Computed values

When YAlO3 (Cm) is calculated with MACE-MPA-0 (machine-learned potential) (remark: without LO-TO splitting), the highest Γ-point phonon frequency is 833 cm^-1.

We ran DFT-PBE on Co2AlBi (P21) (under uniaxial strain of +0.5% in the [010] direction) (remark: doubtful) and found that its electronic density of states near the Fermi level (within about 0.2 eV) is 0.597 states/eV per atom.

We ran PET-OMat-S (machine-learned potential) on V3Pb (P63/mmc) (biaxial ε_∥ = +0.5%, (0001) plane) and found that its average volume per atom is 16.6 Å3/atom. Experiment gives unstrained V3Pb (Pm-3n) a volume of 15.04 Å³/atom (diffraction).

When NbPt3 (Pm-3m) is calculated with DFT-PBEsol, the B_0 is 281 GPa.

We ran DFT-r2SCAN on AgCu2Al (R3m) (at 6 GPa) and found that its electronic density of states near the Fermi level (within about 0.2 eV) is 0.253 states/eV per atom.

When orthorhombic tridymite (SiO2) (C2221) (-4.5% uniaxial strain along [010]) is calculated with DFT-PBE, the largest Si–ligand distance in the first coordination shell is 1.627 Å and the average lateral strain is 1.524 %.

We ran PW91 on ZrTi2N3 (P-3m1) and found that its electronic density of states near the Fermi level (within about 0.2 eV) is 0.363 states/eV per atom.

We ran DFT-PBEsol on ordered Na0.5Li0.5NbO3 (R3) (under uniaxial strain of -2% in the [0001] direction) and found that its average lateral strain is 0.524 %.

When BeSc2P2S (P-6m2) is calculated with DFT-PBEsol, the electron effective mass m* is 0.58 m_e.

When Ge2Ga2Te5 (P-3m1) (biaxial ε_∥ = +3%, (0001) plane) is calculated with r2SCAN+rVV10, the average volume per atom is 27.7 Å3/atom.

When WMo2VS8 (Imm2) (+1.5% shear strain between [001] and [010]) is calculated with DFT-r2SCAN, the electronic density of states near the Fermi level (within about 0.4 eV) is 0.216 states/eV per atom.

We ran DFT-PBEsol on K2TaBiO6 (Fm-3m) and found that its average volume per atom is 13.5 Å3/atom.

When Co2Pd (Immm) (biaxial ε_∥ = -1.5%, (001) plane) is calculated with DFT-PBE, the total magnetic moment per atom is 1.27 μB per atom.

When HfVNb2N4 (P2/m) (biaxial ε_∥ = -1.6%, (100) plane) is calculated with DFT-PBE, the average volume per atom is 10.4 Å3/atom.

When quadruple perovskite calcium copper ruthenate is calculated with DFT-PBE, the ρ is 6.599 g cm⁻³, the mean nearest-neighbour (NN) spacing is 1.983 Å, the lattice parameter along the a axis is 7.466 Å and the average distance from the Ca site to its 12 nearest neighbors is 2.628 Å. In the lab, it shows a = 7.428 Å (diffraction).

When Na2PbO2 (sodium plumbite) (P212121) is calculated with DFT-r2SCAN, the average volume per atom is 16.7 Å3/atom.

When Sc3Al2N5 (C2/m) (+1.5% biaxial strain in the (100) plane) is calculated with DFT-PBEsol, the hole eff. mass (directional harmonic avg.) is 0.432 m_e, the strain energy per atom is 6.494 meV atom⁻¹ and the avg. in-plane stress (+ = tension) is 6.889 GPa.

When PtNiSi2 (Cc) is calculated with DFT-r2SCAN (remark: doubtful: it includes the strain energy of another functional's geometry), the energy relative to the Pmc21 ordering is 1.432 meV atom⁻¹.

We ran revPBE on PbSrSn2O6 (I-42m) and found that its computed min. direct gap is 1.625 eV.

We ran PET-OMAD-S (machine-learned potential) on VWCO (P3m1) and found that its average volume per atom is 11.4 Å3/atom.

We ran DFT-HSE06 on ordered Sr0.5Ba0.5TiO3 (P4/mmm) and found that its computed min. direct gap is 3.318 eV. When Sr0.5Ba0.5TiO3 (alloy, Pm-3m) is measured, the smallest direct gap is 3.96 eV (film, optical transmittance).

We ran GFN1-xTB (tight binding) on α-titanium (P63/mmc) (shear strain of +5.4% between the [0001] and [1-100] directions) (remark: without LO-TO splitting) and found that its highest Γ-point phonon frequency is 305 cm^-1.

We ran SevenNet-0+D3(BJ) (machine-learned potential) on YScAl2O6 (P21/c) and found that its B_0 is 145 GPa.

When ordered ZnSe0.5Te0.5 (P3m1) (+3% uniaxial deformation along [0001], cell otherwise fixed) is calculated with HSE06@PBE, the computed bandgap energy is 1.07 eV. Measurements on unstrained ZnSe0.5Te0.5 (alloy, F-43m) find a band gap of 2.12 eV.

We ran MACE-MPA-0+D3(BJ) (machine-learned potential) on La2YCu3O6 (C2/m) and found that its average volume per atom is 17.2 Å3/atom.

We ran DFT-PBEsol on Cs2KSbI6 (Fm-3m) and found that its hole eff. mass (directional harmonic avg.) is 3.285 m_e.

We ran BLYP on Na2PbSn (P63/mmc) (remark: without LO-TO splitting) and found that its highest Γ-point phonon frequency is 152 cm^-1.

We ran revPBE on Hf2WTiO8 (Pm) and found that its electronic density of states near the Fermi level (within about 0.4 eV) is 0.337 states/eV per atom, its spin polarisation near the Fermi level is 39.65 % and its maximum local spin moment is 0.434 μ_B.

We ran DFT-PBE on KLaZr2O6 (P4/mmm) and found that its wavenumber of the lowest-lying optical phonon at the Brillouin zone centre (negative if imaginary) is -86.61 cm^-1.

We ran DFT-PBEsol on ordered InP0.75As0.25 (R-3m) (biaxial ε_∥ = -1.6%, (10-10) plane) and found that its average volume per atom is 20.6 Å3/atom.

We ran DFT-PBE on ScLaBiFeO6 (R3) (biaxial ε_∥ = +1.6%, (0001) plane) and found that its maximum local spin moment is 4.125 μ_B.

When ordered Zn2Sn0.5Si0.5O4 (I-4) (cell parameters taken from Zn4GeSiO8) is calculated with DFT-PBE, the electron effective mass m* is 0.27 m_e.